Computed values

carobbiite (FK), at a pressure of 8 GPa; r2SCAN meta-GGA; volume: 16 Å³ per atom; vs measured: FK (Fm-3m) at ambient pressure: volume = 19.11 Å³/atom (diffraction)